Relaxed structures from a DFT study of interstitial Fe in LaAlO3 (R-3c)

They can include metastable forms and reference structures, such as a clean host or a free molecule. Learned potentials proposed many of the starting structures, and made any amorphous part.

A periodic cell (Al16FeLa16O48, charge +3, net moment 3 μB), relaxed in HSE06:
81
Lattice="-5.3688 3.0997 8.7405 -5.3688 -3.0997 -8.7405 0 -6.1993 8.7405" pbc="T T T"
La -5.348 -3.12 -5.468
Al -8.032 -1.58 -4.376
O -5.255 -4.607 -3.327
O -4.092 -2.165 -3.279
O -6.793 -2.37 -3.168
Al -5.4 -3.132 -2.247
La -2.239 -1.271 -1.453
La -5.37 -6.228 -1.103
O -3.92 -3.738 -1.117
La -8.082 -1.563 -1.096
O -6.604 -4.043 -1.047
O -5.373 -1.66 -0.962
Fe -4.02 -2.336 -0.004
O -5.291 -7.697 1.009
O -8.09 -3.075 1.047
O -2.666 -3.012 0.955
O -1.435 -0.63 1.039
O -4.144 -5.274 1.087
O -4.12 -0.935 1.109
O -6.797 -0.663 1.084
O -6.868 -5.517 1.223
O -9.492 -0.814 1.185
La -5.801 -3.402 1.446
Al -5.363 -6.276 2.205
Al -8.104 -1.523 2.202
Al -2.639 -1.54 2.239
O -3.926 -6.926 3.19
O -1.246 -2.302 3.16
O -6.598 -7.185 3.296
La -2.674 -4.671 3.289
O -9.33 -2.464 3.298
O -3.947 -2.508 3.272
O -6.69 -2.272 3.294
O -2.785 -0.065 3.319
O -8.151 -0.049 3.334
La -5.384 -0.003 3.304
La -8.166 -4.702 3.363
O -5.497 -4.743 3.395
Al -5.357 -3.112 4.435
Al -0.007 -3.093 4.369
O -2.542 -6.128 5.338
O -7.977 -6.157 5.386
La -5.366 -6.201 5.443
O -1.441 -3.686 5.437
La -8.024 -1.57 5.428
O -5.258 -1.524 5.398
O -6.718 0.699 5.439
O -4.078 0.892 5.435
O -9.48 -3.941 5.533
O -4.114 -3.946 5.542
O -6.79 -3.73 5.495
La -2.692 -1.551 5.46
Al -2.677 -4.595 6.528
Al -5.304 -0.05 6.53
Al -8.032 -4.654 6.571
O -1.172 -5.355 7.509
O -3.916 -0.759 7.548
O -3.895 -5.599 7.646
O -6.594 -5.416 7.552
La -5.354 -3.109 7.637
O -6.612 -0.909 7.648
O -9.253 -5.566 7.681
O -2.749 -3.175 7.723
O -8.147 -3.137 7.707
O -5.319 1.503 7.686
Al -5.395 -6.143 8.732
Al -8.013 -1.628 8.741
Al -2.735 -1.599 8.711
Al -10.674 -6.173 8.762
La -8.053 -4.663 9.836
O -5.261 -4.635 9.766
La -2.67 -4.644 9.836
O -4.155 -2.205 9.792
La -5.325 -0.01 9.829
O -6.814 -2.355 9.921
Al -5.376 -3.118 10.902
O -3.929 -3.83 11.94
O -6.618 -4.041 11.978
O -5.432 -1.615 12.087
Al -8.051 -4.66 13.038
La -5.241 -3.07 14.11

A periodic cell (Al16FeLa16O48), relaxed in HSE06 with forces of up to 0.18 eV/Å left:
81
Lattice="-5.3688 3.0997 8.7405 -5.3688 -3.0997 -8.7405 0 -6.1993 8.7405" pbc="T T T"
La -5.372 -3.111 -5.457
Al -8.042 -1.562 -4.375
O -5.281 -4.585 -3.364
O -4.109 -2.159 -3.294
O -6.809 -2.389 -3.2
Al -5.374 -3.104 -2.194
La -2.424 -1.387 -1.305
O -3.934 -3.896 -1.216
La -5.353 -6.18 -1.089
O -6.632 -4.047 -1.083
La -8.047 -1.561 -1.093
O -5.514 -1.568 -1.067
Fe -4.027 -2.326 -0.001
O -5.283 -7.683 1
O -8.066 -3.043 1.021
O -4.126 -5.295 1.102
O -2.541 -3.084 1.064
O -6.818 -0.621 1.099
O -1.422 -0.604 1.081
O -6.852 -5.499 1.202
O -9.505 -0.812 1.191
O -4.121 -0.757 1.213
La -5.628 -3.267 1.305
Al -5.372 -6.238 2.198
Al -8.095 -1.528 2.2
Al -2.68 -1.548 2.191
O -3.928 -6.914 3.194
O -1.245 -2.264 3.196
O -6.609 -7.167 3.28
La -8.105 -4.671 3.319
La -2.689 -4.64 3.253
O -9.323 -2.491 3.287
O -3.944 -2.494 3.293
O -6.674 -2.245 3.278
O -8.173 -0.051 3.348
La -5.365 -0.013 3.274
O -5.493 -4.727 3.391
O -2.773 -0.067 3.361
Al -5.369 -3.102 4.414
Al -0.012 -3.09 4.372
O -2.561 -6.125 5.347
O -7.956 -6.136 5.374
O -5.25 -1.502 5.389
O -4.1 0.936 5.449
La -5.366 -6.212 5.483
O -9.5 -3.937 5.548
O -4.127 -3.938 5.545
O -6.805 -3.701 5.489
O -1.446 -3.685 5.456
La -8.059 -1.541 5.463
La -2.681 -1.54 5.455
O -6.749 0.693 5.459
Al -2.682 -4.614 6.539
Al -5.327 -0.025 6.538
Al -8.044 -4.646 6.568
O -1.202 -5.353 7.535
O -3.918 -0.742 7.547
O -3.929 -5.557 7.635
O -6.609 -5.362 7.569
O -6.607 -0.932 7.637
O -9.275 -5.587 7.659
O -8.14 -3.165 7.737
O -2.772 -3.169 7.738
La -5.366 -3.11 7.653
O -5.358 1.491 7.716
Al -5.373 -6.186 8.736
Al -8.049 -1.566 8.742
Al -2.722 -1.573 8.727
Al -10.702 -6.179 8.751
O -5.282 -4.587 9.741
La -2.7 -4.673 9.826
La -8.058 -4.639 9.827
O -4.147 -2.165 9.821
La -5.38 0.008 9.826
O -6.813 -2.39 9.909
Al -5.379 -3.107 10.91
O -3.923 -3.816 11.93
O -6.618 -4.051 11.99
O -5.466 -1.616 12.104
Al -8.054 -4.65 13.064
La -5.314 -3.082 14.162

A periodic cell (Al16FeLa16O48, charge -2), relaxed in HSE06 with forces of up to 0.10 eV/Å left:
81
Lattice="-5.3688 3.0997 8.7405 -5.3688 -3.0997 -8.7405 0 -6.1993 8.7405" pbc="T T T"
La -5.357 -3.132 -5.455
Al -5.369 -6.172 -4.4
O -5.263 -4.597 -3.377
O -6.759 -2.38 -3.306
O -4.095 -2.2 -3.291
Al -5.403 -3.091 -2.216
O -6.743 -3.971 -1.192
La -2.653 -1.268 -1.199
La -5.431 -6.177 -1.125
O -4.258 -4.055 -1.12
La -8.058 -1.572 -1.08
O -5.514 -1.546 -1.092
Fe -2.639 -3.151 -0.562
Al -8.057 -4.61 -0.006
La -5.195 -3.076 0.986
O -5.203 -7.768 1.079
O -6.775 -5.564 1.06
O -7.841 -3.091 1.078
O -9.405 -0.874 1.064
O -4.065 -0.815 1.112
O -6.738 -0.657 1.136
O -1.358 -0.646 1.142
O -4.111 -5.397 1.198
O -2.574 -3.203 1.4
Al -5.389 -6.228 2.203
Al -8.048 -1.597 2.2
Al -2.687 -1.521 2.214
O -6.651 -7.114 3.235
La -8.048 -4.559 3.249
O -9.371 -2.471 3.202
O -3.978 -6.876 3.312
O -5.541 -4.665 3.317
La -2.711 -4.619 3.337
O -4.014 -2.369 3.29
O -6.682 -2.211 3.321
O -1.311 -2.146 3.342
O -8.208 -0.011 3.274
La -5.371 -0.041 3.291
O -2.834 0.041 3.276
Al -8.042 -7.712 4.353
Al -5.391 -3.058 4.372
O -7.863 -6.151 5.418
O -2.525 -6.106 5.388
O -9.463 -3.983 5.441
O -4.072 -3.943 5.423
O -5.16 -1.488 5.411
La -2.681 -1.5 5.448
O -6.7 0.7 5.395
La -5.375 -6.197 5.451
O -6.745 -3.715 5.54
O -1.395 -3.699 5.493
O -4.05 0.952 5.454
La -8.058 -1.426 5.658
Al -8.052 -4.667 6.55
Al -2.689 -4.569 6.53
Al -5.32 0.03 6.529
O -9.343 -5.574 7.591
O -4.042 -5.401 7.59
La -5.322 -3.133 7.637
O -2.826 -3.071 7.644
O -6.427 -1.043 7.586
O -3.908 -0.605 7.62
O -5.408 1.581 7.615
O -6.672 -5.343 7.686
O -1.293 -5.256 7.654
O -8.234 -3.235 7.701
Al -10.714 -6.198 8.729
Al -5.361 -6.186 8.746
Al -8.106 -1.994 8.917
La -5.534 0.013 9.714
O -5.18 -4.648 9.843
O -4.105 -2.167 9.832
La -8.065 -4.812 9.888
La -2.685 -4.651 9.853
O -6.763 -2.575 9.854
Al -5.36 -3.107 10.939
O -6.641 -4.034 11.995
O -3.941 -3.69 12.025
O -5.578 -1.557 12.034
Al -8.043 -4.648 13.099
La -5.346 -3.1 14.184

A periodic cell (Al16FeLa16O48, charge -1, net moment 1 μB), relaxed in HSE06:
81
Lattice="-5.3688 3.0997 8.7405 -5.3688 -3.0997 -8.7405 0 -6.1993 8.7405" pbc="T T T"
La -5.371 -3.118 -5.447
Al -5.362 -6.171 -4.396
O -6.66 -2.365 -3.437
O -5.176 -4.623 -3.331
O -4.025 -2.229 -3.226
Al -5.412 -3.07 -2.217
O -6.873 -3.878 -1.294
La -2.662 -1.224 -1.209
La -5.409 -6.19 -1.125
La -8.069 -1.566 -1.096
O -5.565 -1.504 -1.123
O -4.418 -3.989 -0.983
Fe -2.788 -3.152 -0.61
Al -8.043 -4.615 -0.013
O -6.624 -5.492 0.932
O -9.319 -0.853 0.968
O -3.992 -0.818 1.018
O -5.193 -7.788 1.116
O -7.819 -3.106 1.107
La -5.325 -3.068 1.078
O -6.651 -0.713 1.229
O -1.284 -0.715 1.18
O -3.954 -5.466 1.28
O -2.451 -3.218 1.357
Al -5.374 -6.217 2.19
Al -8.057 -1.588 2.202
Al -2.68 -1.534 2.188
O -6.783 -7.007 3.142
O -9.469 -2.425 3.108
O -4.106 -2.347 3.171
O -2.856 0.05 3.243
La -8.055 -4.6 3.266
O -5.548 -4.633 3.27
La -2.697 -4.635 3.333
O -8.243 -0.014 3.271
La -5.352 -0.014 3.285
O -4.097 -6.907 3.413
O -6.789 -2.248 3.428
O -1.395 -2.164 3.439
Al -8.048 -7.721 4.355
Al -2.692 -7.749 4.364
Al -5.379 -3.072 4.369
O -9.342 -3.962 5.323
O -3.972 -3.897 5.336
La -5.373 -6.199 5.444
O -2.499 -6.109 5.399
O -5.158 -1.511 5.425
La -2.69 -1.507 5.441
O -6.659 0.707 5.352
O -7.849 -6.19 5.472
O -3.962 0.868 5.545
O -6.638 -3.795 5.605
O -1.288 -3.754 5.558
La -8.014 -1.469 5.563
Al -2.68 -4.554 6.524
Al -5.334 0.019 6.549
Al -8.045 -4.663 6.559
O -9.449 -5.498 7.519
O -4.115 -5.375 7.516
O -6.528 -1.021 7.55
O -8.261 -3.178 7.649
La -5.317 -3.12 7.635
O -2.846 -3.053 7.625
O -5.46 1.59 7.605
O -1.377 -5.258 7.746
O -6.77 -5.343 7.81
O -4.032 -0.643 7.765
Al -10.72 -6.194 8.731
Al -5.365 -6.19 8.752
Al -8.022 -1.984 8.916
O -6.616 -2.565 9.743
La -5.446 0.011 9.748
La -2.669 -4.636 9.846
La -8.059 -4.809 9.892
O -5.134 -4.679 9.88
O -3.957 -2.248 9.945
Al -5.351 -3.124 10.949
O -6.755 -3.994 11.918
O -5.588 -1.546 12.005
O -4.069 -3.748 12.161
La -5.342 -3.086 14.193

A periodic cell (Al16FeLa16O48, charge +3, net moment 3 μB), relaxed in DD-RSH-CAM:
81
Lattice="-5.3688 3.0997 8.7405 -5.3688 -3.0997 -8.7405 0 -6.1993 8.7405" pbc="T T T"
La -5.347 -3.12 -5.468
Al -8.03 -1.583 -4.377
O -5.265 -4.606 -3.322
O -4.086 -2.173 -3.286
O -6.786 -2.368 -3.17
Al -5.399 -3.131 -2.246
La -2.229 -1.264 -1.461
La -5.37 -6.224 -1.101
O -3.924 -3.737 -1.111
La -8.078 -1.563 -1.093
O -6.613 -4.035 -1.044
O -5.363 -1.66 -0.964
Fe -4.02 -2.336 -0.004
O -5.297 -7.7 1.013
O -2.676 -3.013 0.956
O -1.427 -0.637 1.036
O -4.143 -5.283 1.088
O -8.096 -3.081 1.055
O -4.116 -0.935 1.104
O -6.797 -0.67 1.086
O -6.867 -5.511 1.226
O -9.487 -0.809 1.183
La -5.811 -3.409 1.453
Al -5.362 -6.283 2.207
Al -8.109 -1.52 2.205
Al -2.64 -1.541 2.238
O -3.929 -6.933 3.19
O -1.253 -2.304 3.162
O -6.603 -7.178 3.299
La -2.677 -4.668 3.287
O -9.339 -2.453 3.301
O -3.954 -2.499 3.278
O -6.697 -2.281 3.296
O -2.774 -0.066 3.314
O -8.141 -0.047 3.331
La -5.384 -0.006 3.301
La -8.171 -4.701 3.366
O -5.494 -4.741 3.391
Al -5.357 -3.113 4.441
Al -0.01 -3.089 4.369
O -2.546 -6.131 5.341
O -7.987 -6.159 5.388
La -5.363 -6.204 5.446
O -1.436 -3.694 5.434
La -8.025 -1.566 5.432
O -5.267 -1.526 5.401
O -6.711 0.709 5.437
O -4.069 0.879 5.432
O -9.475 -3.939 5.528
O -4.11 -3.939 5.542
O -6.787 -3.739 5.497
La -2.692 -1.553 5.46
Al -2.678 -4.589 6.526
Al -5.299 -0.052 6.528
Al -8.031 -4.652 6.575
O -1.173 -5.36 7.507
O -3.921 -0.764 7.55
O -3.896 -5.589 7.645
O -6.596 -5.421 7.556
La -5.355 -3.108 7.637
O -6.611 -0.902 7.647
O -9.254 -5.556 7.683
O -2.743 -3.172 7.719
O -8.138 -3.133 7.707
O -5.312 1.508 7.678
Al -5.396 -6.146 8.734
Al -8.012 -1.626 8.739
Al -2.741 -1.602 8.709
Al -10.668 -6.17 8.764
La -8.053 -4.664 9.836
O -5.27 -4.639 9.766
La -2.67 -4.647 9.833
O -4.154 -2.215 9.79
La -5.331 -0.009 9.826
O -6.812 -2.351 9.917
Al -5.378 -3.119 10.899
O -3.934 -3.833 11.945
O -6.622 -4.033 11.975
O -5.421 -1.613 12.085
Al -8.051 -4.659 13.032
La -5.236 -3.071 14.107

A periodic cell (Al16FeLa16O48, charge -1, net moment 1 μB), relaxed in DD-RSH-CAM with forces of up to 0.13 eV/Å left:
81
Lattice="-5.3688 3.0997 8.7405 -5.3688 -3.0997 -8.7405 0 -6.1993 8.7405" pbc="T T T"
La -5.373 -3.119 -5.439
Al -5.365 -6.169 -4.387
O -6.666 -2.365 -3.438
O -5.2 -4.629 -3.303
O -4.034 -2.225 -3.236
Al -5.421 -3.065 -2.204
O -6.885 -3.859 -1.281
La -2.665 -1.22 -1.243
La -5.411 -6.18 -1.126
La -8.07 -1.562 -1.103
O -5.566 -1.488 -1.137
O -4.458 -3.947 -0.931
Fe -2.755 -3.187 -0.605
Al -8.049 -4.616 -0.016
O -6.623 -5.486 0.931
O -9.322 -0.858 0.974
O -3.983 -0.842 0.985
O -5.204 -7.797 1.124
O -7.849 -3.115 1.128
La -5.374 -3.064 1.102
O -6.655 -0.727 1.212
O -1.287 -0.72 1.168
O -3.951 -5.489 1.277
O -2.451 -3.212 1.346
Al -5.372 -6.222 2.191
Al -8.056 -1.584 2.213
Al -2.676 -1.539 2.179
O -6.786 -7 3.146
O -9.465 -2.409 3.133
O -4.095 -2.352 3.166
O -2.856 0.051 3.23
La -8.057 -4.604 3.285
O -5.539 -4.631 3.261
La -2.697 -4.634 3.327
O -8.231 -0.009 3.264
La -5.356 -0.015 3.288
O -4.101 -6.912 3.412
O -6.765 -2.249 3.4
O -1.389 -2.166 3.435
Al -8.05 -7.723 4.353
Al -2.693 -7.748 4.354
Al -5.374 -3.069 4.366
O -9.353 -3.967 5.333
O -3.97 -3.893 5.333
O -6.646 0.726 5.344
La -5.381 -6.199 5.443
O -2.508 -6.107 5.397
O -5.155 -1.51 5.421
La -2.685 -1.499 5.437
O -7.862 -6.192 5.477
O -1.293 -3.762 5.549
O -3.958 0.861 5.542
O -6.64 -3.804 5.59
La -8.017 -1.457 5.588
Al -2.681 -4.547 6.52
Al -5.325 0.025 6.549
Al -8.048 -4.664 6.561
O -9.446 -5.494 7.533
O -4.111 -5.371 7.513
O -8.257 -3.178 7.642
La -5.318 -3.119 7.626
O -2.84 -3.043 7.613
O -6.479 -0.999 7.57
O -5.46 1.601 7.599
O -1.379 -5.259 7.739
O -6.769 -5.337 7.809
O -4.021 -0.63 7.769
Al -10.722 -6.194 8.733
Al -5.365 -6.191 8.746
Al -8.024 -2.018 8.924
O -6.616 -2.578 9.742
La -2.671 -4.639 9.841
La -5.395 0.004 9.776
La -8.056 -4.82 9.893
O -5.134 -4.695 9.887
O -3.96 -2.26 9.935
Al -5.352 -3.133 10.945
O -6.759 -3.984 11.919
O -5.577 -1.54 11.993
O -4.073 -3.752 12.159
La -5.338 -3.084 14.192

A periodic cell (Al16FeLa16O48, charge -2), relaxed in DD-RSH-CAM:
81
Lattice="-5.3688 3.0997 8.7405 -5.3688 -3.0997 -8.7405 0 -6.1993 8.7405" pbc="T T T"
La -5.358 -3.132 -5.452
Al -5.368 -6.171 -4.4
O -5.276 -4.601 -3.369
O -6.754 -2.375 -3.306
O -4.089 -2.21 -3.292
Al -5.404 -3.093 -2.214
O -6.744 -3.961 -1.187
La -2.652 -1.275 -1.195
La -5.434 -6.178 -1.129
O -4.26 -4.056 -1.118
La -8.056 -1.572 -1.08
O -5.506 -1.542 -1.094
Fe -2.64 -3.174 -0.552
Al -8.058 -4.61 -0.007
La -5.194 -3.064 0.984
O -5.213 -7.771 1.082
O -6.769 -5.557 1.058
O -7.858 -3.092 1.079
O -9.4 -0.864 1.065
O -4.06 -0.801 1.113
O -6.734 -0.666 1.134
O -1.353 -0.656 1.141
O -4.106 -5.413 1.196
O -2.59 -3.199 1.398
Al -5.389 -6.229 2.203
Al -8.049 -1.599 2.201
Al -2.687 -1.521 2.217
O -6.657 -7.103 3.236
O -9.375 -2.458 3.208
O -3.983 -6.885 3.312
O -5.528 -4.665 3.316
La -8.048 -4.555 3.25
La -2.708 -4.618 3.339
O -4.016 -2.362 3.292
O -6.684 -2.219 3.316
O -1.316 -2.155 3.342
O -8.196 -0.01 3.272
La -5.372 -0.041 3.29
O -2.822 0.04 3.276
Al -8.041 -7.712 4.353
Al -5.39 -3.058 4.371
O -7.875 -6.153 5.421
O -2.538 -6.106 5.388
O -9.46 -3.977 5.442
O -4.067 -3.933 5.424
O -5.169 -1.487 5.409
La -2.68 -1.504 5.449
O -6.69 0.716 5.392
La -5.375 -6.199 5.452
O -6.739 -3.725 5.539
O -1.392 -3.709 5.491
O -4.042 0.94 5.454
La -8.055 -1.413 5.654
Al -2.689 -4.569 6.53
Al -5.316 0.029 6.527
Al -8.052 -4.667 6.551
O -9.346 -5.564 7.596
O -4.045 -5.394 7.591
La -5.322 -3.13 7.637
O -2.817 -3.069 7.64
O -6.428 -1.031 7.582
O -3.91 -0.614 7.615
O -5.396 1.584 7.613
O -6.675 -5.349 7.687
O -1.295 -5.26 7.654
O -8.223 -3.236 7.701
Al -10.712 -6.194 8.729
Al -5.363 -6.182 8.745
Al -8.109 -2.01 8.921
La -5.539 0.021 9.707
La -2.687 -4.652 9.85
O -5.194 -4.647 9.842
O -4.1 -2.18 9.829
La -8.064 -4.822 9.891
O -6.762 -2.565 9.854
Al -5.363 -3.107 10.937
O -6.649 -4.022 11.993
O -3.949 -3.702 12.025
O -5.567 -1.557 12.032
Al -8.043 -4.644 13.096
La -5.349 -3.101 14.185

A periodic cell (Al16FeLa16O48, charge -2), relaxed in DD-RSH-CAM with forces of up to 0.21 eV/Å left:
81
Lattice="-5.3688 3.0997 8.7405 -5.3688 -3.0997 -8.7405 0 -6.1993 8.7405" pbc="T T T"
La -5.368 -3.12 -5.452
Al -5.373 -6.166 -4.395
O -5.245 -4.583 -3.378
O -6.709 -2.336 -3.335
O -4.046 -2.205 -3.243
Al -5.387 -3.081 -2.21
O -6.78 -3.928 -1.22
La -2.639 -1.219 -1.201
La -5.423 -6.186 -1.119
O -4.283 -4.044 -1.098
La -8.058 -1.575 -1.091
O -5.496 -1.549 -1.074
Fe -2.692 -3.158 -0.568
Al -8.058 -4.611 -0.015
Al -5.364 0.004 0.009
O -6.706 -5.481 1.038
O -9.374 -0.83 1.045
O -5.219 -7.749 1.062
O -7.88 -3.075 1.058
La -5.308 -3.09 1.066
O -4.029 -0.789 1.084
O -4.047 -5.417 1.24
O -6.703 -0.689 1.179
O -1.332 -0.662 1.157
O -2.561 -3.184 1.389
Al -5.376 -6.227 2.203
Al -8.063 -1.593 2.191
Al -2.692 -1.523 2.209
O -6.713 -7.073 3.187
O -9.41 -2.44 3.177
O -4.068 -2.362 3.234
O -4.031 -6.931 3.339
O -5.511 -4.674 3.333
La -8.059 -4.591 3.253
La -2.7 -4.615 3.335
O -6.732 -2.272 3.336
O -8.195 -0.037 3.298
La -5.366 -0.031 3.281
O -2.82 0.024 3.291
O -1.35 -2.181 3.373
Al -8.045 -7.719 4.354
Al -5.374 -3.069 4.374
Al -8.048 1.544 4.364
O -7.891 -6.142 5.403
O -2.529 -6.096 5.388
O -9.398 -3.918 5.419
O -4.019 -3.887 5.409
O -5.181 -1.481 5.377
O -6.682 0.732 5.391
La -5.378 -6.201 5.451
O -1.346 -3.714 5.525
La -8.046 -1.522 5.517
La -2.677 -1.493 5.45
O -4.009 0.917 5.497
O -6.695 -3.742 5.576
Al -2.68 -4.55 6.528
Al -5.337 0.018 6.522
Al -8.048 -4.673 6.56
O -6.493 -1.042 7.517
O -9.39 -5.548 7.551
O -4.065 -5.386 7.567
La -5.32 -3.125 7.636
O -5.416 1.574 7.627
O -6.714 -5.391 7.708
O -1.325 -5.277 7.674
O -8.217 -3.247 7.724
O -2.805 -3.074 7.661
O -3.971 -0.663 7.651
Al -10.712 -6.189 8.73
Al -8.077 -1.999 8.924
La -5.498 0.017 9.725
O -5.205 -4.646 9.83
O -6.697 -2.514 9.829
La -8.055 -4.82 9.892
La -2.684 -4.626 9.851
O -4.04 -2.209 9.881
Al -5.364 -3.117 10.941
O -6.7 -4.014 11.956
O -4.007 -3.764 12.056
O -5.547 -1.568 12.053
La -5.333 -3.088 14.183

A periodic cell (Al16FeLa16O48, charge +2, net moment 4 μB), relaxed in HSE06:
81
Lattice="-5.3688 3.0997 8.7405 -5.3688 -3.0997 -8.7405 0 -6.1993 8.7405" pbc="T T T"
La -5.359 -3.127 -5.46
Al -8.028 -1.584 -4.378
O -5.271 -4.601 -3.345
O -4.093 -2.155 -3.288
O -6.8 -2.395 -3.187
Al -5.389 -3.126 -2.232
La -2.244 -1.282 -1.449
O -3.909 -3.833 -1.194
La -5.355 -6.204 -1.099
La -8.055 -1.568 -1.093
O -6.607 -4.053 -1.043
O -5.47 -1.614 -1.024
Fe -4.02 -2.336 -0.004
O -5.282 -7.69 1.003
O -8.082 -3.07 1.045
O -2.57 -3.058 1.016
O -1.434 -0.618 1.036
O -4.156 -5.263 1.09
O -6.816 -0.647 1.089
O -6.873 -5.514 1.228
O -9.504 -0.821 1.192
O -4.131 -0.839 1.186
La -5.795 -3.39 1.441
Al -5.366 -6.275 2.207
Al -8.11 -1.521 2.206
Al -2.65 -1.546 2.223
O -3.917 -6.914 3.185
O -1.24 -2.277 3.179
O -6.593 -7.189 3.296
La -2.679 -4.655 3.265
O -9.325 -2.477 3.302
O -3.947 -2.516 3.281
O -6.684 -2.265 3.288
O -8.162 -0.051 3.341
O -2.768 -0.072 3.337
La -5.37 -0.018 3.282
La -8.158 -4.697 3.355
O -5.51 -4.741 3.396
Al -5.359 -3.114 4.439
Al -0.012 -3.088 4.37
O -2.529 -6.131 5.337
O -7.966 -6.156 5.384
O -1.446 -3.684 5.437
La -8.04 -1.553 5.449
O -5.246 -1.521 5.392
O -6.723 0.692 5.445
O -4.083 0.903 5.431
La -5.361 -6.215 5.469
O -4.123 -3.959 5.547
O -9.486 -3.947 5.537
O -6.802 -3.715 5.493
La -2.678 -1.55 5.452
Al -2.674 -4.596 6.526
Al -5.298 -0.051 6.528
Al -8.029 -4.652 6.577
O -1.166 -5.358 7.505
O -3.904 -0.751 7.541
O -3.883 -5.61 7.642
O -6.587 -5.383 7.558
La -5.362 -3.117 7.644
O -6.592 -0.927 7.644
O -9.246 -5.581 7.68
O -8.141 -3.158 7.726
O -2.758 -3.181 7.73
O -5.325 1.498 7.687
Al -5.391 -6.163 8.737
Al -8.018 -1.609 8.736
Al -2.739 -1.601 8.713
Al -10.67 -6.171 8.76
O -5.268 -4.614 9.746
La -8.044 -4.659 9.83
La -2.687 -4.666 9.83
O -4.163 -2.189 9.794
La -5.352 -0.001 9.827
O -6.821 -2.389 9.915
Al -5.379 -3.12 10.896
O -3.923 -3.825 11.936
O -6.607 -4.055 11.98
O -5.442 -1.617 12.089
Al -8.049 -4.658 13.034
La -5.25 -3.075 14.118

A periodic cell (Al16FeLa16O48, charge +2, net moment 2 μB), relaxed in HSE06:
81
Lattice="-5.3688 3.0997 8.7405 -5.3688 -3.0997 -8.7405 0 -6.1993 8.7405" pbc="T T T"
La -5.357 -3.121 -5.463
Al -8.032 -1.578 -4.377
O -5.261 -4.601 -3.337
O -4.095 -2.157 -3.284
O -6.798 -2.385 -3.174
Al -5.383 -3.123 -2.221
La -2.279 -1.301 -1.421
O -3.903 -3.789 -1.155
La -5.359 -6.207 -1.094
La -8.056 -1.57 -1.088
O -6.601 -4.052 -1.046
O -5.424 -1.632 -0.985
Fe -4.02 -2.336 -0.004
O -5.287 -7.694 1.005
O -8.082 -3.068 1.043
O -2.615 -3.041 0.977
O -1.438 -0.621 1.038
O -4.15 -5.277 1.091
O -4.136 -0.883 1.147
O -6.822 -0.639 1.089
O -6.871 -5.514 1.226
O -9.507 -0.822 1.194
La -5.762 -3.37 1.413
Al -5.368 -6.269 2.205
Al -8.106 -1.526 2.204
Al -2.657 -1.55 2.213
O -3.92 -6.918 3.189
O -1.242 -2.287 3.166
O -6.595 -7.187 3.297
La -2.682 -4.66 3.268
O -9.324 -2.477 3.302
O -3.943 -2.517 3.276
O -6.683 -2.263 3.287
O -8.163 -0.053 3.343
O -2.778 -0.072 3.329
La -5.374 -0.021 3.283
La -8.151 -4.694 3.351
O -5.505 -4.741 3.395
Al -5.359 -3.114 4.43
Al -0.008 -3.095 4.369
O -2.534 -6.13 5.338
O -7.966 -6.153 5.384
O -1.445 -3.684 5.436
O -5.245 -1.52 5.389
O -6.725 0.691 5.446
O -4.085 0.905 5.431
La -5.357 -6.214 5.464
O -4.12 -3.954 5.544
O -9.487 -3.947 5.542
O -6.799 -3.717 5.491
La -8.033 -1.553 5.45
La -2.683 -1.549 5.456
Al -2.672 -4.603 6.528
Al -5.302 -0.047 6.529
Al -8.031 -4.653 6.573
O -1.168 -5.357 7.506
O -3.9 -0.75 7.539
O -3.89 -5.594 7.642
O -6.587 -5.395 7.555
La -5.354 -3.113 7.639
O -6.587 -0.933 7.644
O -9.247 -5.582 7.681
O -2.752 -3.178 7.728
O -8.144 -3.15 7.721
O -5.326 1.496 7.689
Al -5.386 -6.166 8.735
Al -8.022 -1.607 8.737
Al -2.73 -1.596 8.716
Al -10.678 -6.176 8.757
La -8.055 -4.656 9.834
La -2.68 -4.665 9.827
O -5.264 -4.622 9.752
O -4.161 -2.191 9.792
La -5.351 -0.003 9.82
O -6.822 -2.376 9.918
Al -5.377 -3.119 10.899
O -3.921 -3.824 11.931
O -6.608 -4.056 11.982
O -5.443 -1.619 12.089
Al -8.049 -4.658 13.043
La -5.258 -3.077 14.122
